Computed values

Calculations on hexagonal YAcF₆ in P6̄ with r2SCAN yield a net magnetization of 0.00 μB/atom.

Calculations on EuFe2P2 in I4/mmm with r2SCAN yield a net magnetization of 0.00 μB/atom. In experiments on it, the net moment is 1.34 μB/atom (roughly, at 2 K, by magnetisation, on a polycrystal).

Calculations on tetragonal TmNi₂Ge₂ in I4/mmm with r2SCAN (remark: 4f moments left out) yield a net magnetization of 0.00 μB/atom.

Calculations on tetragonal PdAuTe₂ in P4/mmm with r²SCAN+rVV10 yield a net magnetization of 0.00 μB/atom.